{"formula": "rhombohedral Ti2TaP6TeO24", "sg": "R3, #146", "xc": "r2SCANh", "calculated band gap [eV]": 2.4}
{"formula": "triclinic TlLa16Ir15O48", "sg": "P-1, #2", "xc": "r2SCANh", "calculated band gap [eV]": 1.9}
{"formula": "2H-SnS2", "xc": "evGW0", "calculated band gap [eV]": 2.7, "measured": "band gap 2.28 eV (single crystal, XPS and inverse photoemission)"}
{"formula": "C3AsN3F8", "sg": "C2/c", "xc": "an optimally tuned hybrid with spin-orbit coupling", "calculated band gap [eV]": 9.2}
{"formula": "rhombohedral Li6LaSb2As", "sg": "R3m, #160", "case": "start: r²SCAN", "xc": "GW (G0W0@r2SCAN)", "calculated band gap [eV]": 0.9}
{"formula": "Ba2Sr2HfZr3O12", "sg": "P21/c", "xc": "DFT-HSE06", "calculated band gap [eV]": 5.1}
{"formula": "AlZr3GeSiSe3", "sg": "Pm", "xc": "DFT-r2SCAN", "calculated band gap [eV]": 0.0}
{"formula": "hexagonal K6NaCu7Te7", "sg": "P63/m, #176", "xc": "DFT-HSE06", "calculated band gap [eV]": 1.7}
{"formula": "ScVFe2", "sg": "Fm-3m", "xc": "DFT-r2SCAN", "calculated band gap [eV]": 0.0}
{"formula": "triclinic Cd15Ga16SnO16N16", "sg": "P1, #1", "xc": "evGW0", "calculated band gap [eV]": 1.2}
{"formula": "monoclinic LaTaO4", "sg": "P21, #4", "xc": "DFT-HSE06", "calculated band gap [eV]": 5.0}
{"formula": "scheelite CeNbO4", "xc": "r2SCAN+U", "calculated band gap [eV]": 1.6, "measured": "CeNbO4 (C2/c): optical gap 3.25 eV (from a fit with excitons, not a Tauc plot, at room temperature, by diffuse reflectance, on a powder)"}
{"formula": "rhombohedral CrRhO3", "sg": "R-3, #148", "xc": "DFT-HSE06", "calculated band gap [eV]": 3.5}
{"formula": "tetragonal LiCuBeSnS4", "sg": "I-4, #82", "xc": "DD-r2SCANH with spin-orbit coupling", "calculated band gap [eV]": 2.5}
{"formula": "HgGaS2Cl", "sg": "Pmn21", "xc": "DFT-HSE06", "calculated band gap [eV]": 2.3}
{"formula": "orthorhombic ordered CsCuMg0.5Zn0.5Te2", "sg": "C222, #21", "xc": "HSEsol", "calculated band gap [eV]": 2.2}